Au3 In5 Sb1 Sn3 (Amm2), +1.5% equibiaxial strain in (001) by MACE-MPA-0 (machine-learned potential) → volume per atom 27.4 Å³ per atom
sillimanite (Al2SiO5) (Pnma), -1% uniaxial deformation along [001] by PET-MAD-S 1.6 (machine-learned potential) → volume per atom 10.3 Å³ per atom; vs expt.: unstrained Al2SiO5 (Pnma): volume = 10.35 Å³/atom (diffraction)
C1 Nb2 Si1 (P4/mmm), +1% equibiaxial strain in (001) by MACE-MPA-0 (machine-learned potential) → volume per atom 14.2 Å³ per atom
ordered Sn0.25Ge0.5625Si0.1875 (Cm), -2% equibiaxial strain in (100) by TPSS → volume per atom 24.9 Å³ per atom
I3 In1 Tl2 (Cmmm) by DFT-LDA → volume per atom 33.2 Å³ per atom
Ba3 O5 Ti1 (I4/mcm), under 16 GPa pressure by rigid-ion Morse (force field) → volume per atom 15.0 Å³ per atom
B6 N5 P1 (Amm2) by GFN1-xTB (tight binding) → volume per atom 9.7 Å³ per atom
ordered In0.5Al0.5P0.25As0.75 (Pmm2) by SevenNet-l3i5 (machine-learned potential) → volume per atom 25.7 Å³ per atom
Pt3 Sn2 Zn3 (Pm) by SevenNet-0 (machine-learned potential) → volume per atom 19.0 Å³ per atom
ordered In0.25Ga0.75As0.5Sb0.5 (Amm2), +4.5% equibiaxial strain in (010) by r2SCAN meta-GGA → volume per atom 29.1 Å³ per atom
Ge9 Si1 Sn2 (Cm), +1.5% uniaxial deformation along [001] by DFT-LDA → volume per atom 23.9 Å³ per atom
Mn3Ga (Pm-3n) by DFT (PBE) (remark: not the ground state) → volume per atom 11.5 Å³ per atom
cubic AlSb by r2SCAN+D3(BJ) → volume per atom 29.0 Å³ per atom; vs expt.: volume = 28.86 Å³/atom (diffraction)
WC-type MoN by rev-vdW-DF2 → volume per atom 10.1 Å³ per atom; vs expt.: MoN (P63mc): volume = 10.01 Å³/atom (diffraction)
ordered Sn0.25Si0.75O2 (P2/m) by revPBE → volume per atom 9.3 Å³ per atom
NdCoB2 (Pmn21) by PET-OMat-S (machine-learned potential) → volume per atom 13.0 Å³ per atom